formula	symmetry	case	lab value	functional	remark	result
Ge2Bi3SbTe8	Pm	2D sheet, thickness of 2 layers	-	r2SCAN+rVV10	doubtful	CBM depth below vacuum 4.21 eV
NaCl-type ScSb	-	-	formation enthalpy = -224 kJ/mol (298 K, direct synthesis calorimetry)	PET-OMat-S (machine-learned potential)	-	ΔEf -0.93 eV atom⁻¹